DFT results

PET-OMAD-S (machine-learned potential) run on cubic Sc2O3 in Ia-3, #206 finished: volume = 11.7 Å³ per atom [measured: volume = 11.89 Å³/atom (296 K, diffraction)]
MACE-MPA-0 (machine-learned potential) run on InAs finished: volume = 29.7 Å³ per atom [measured: volume = 27.79 Å³/atom (diffraction)]
PBE+U run on EuPrCoGa7 in P4mm, #99 finished: volume = 19.9 Å³ per atom
GGA-PBEsol run on Pb2SnTiO6 in P4/mmm, at 12 GPa finished: volume = 12.1 Å³ per atom
PET-OMat-S+D3(BJ) (machine-learned potential) run on VPO5 in C2/m, #12 finished: volume = 11.9 Å³ per atom [measured: VPO5 (Pnma): volume = 11.87 Å³/atom (diffraction)]
GGA-PBE run on PtPd in R-3m, #166 finished: volume = 15.4 Å³ per atom
PET-OMat-S (machine-learned potential) run on In2GaAlO6 in P-6m2, #187, -2.25% equibiaxial strain in (0001) finished: volume = 11.3 Å³ per atom
GGA-PBE run on In2AlBC2 in P-6m2, #187, under 2 GPa pressure finished: volume = 14.7 Å³ per atom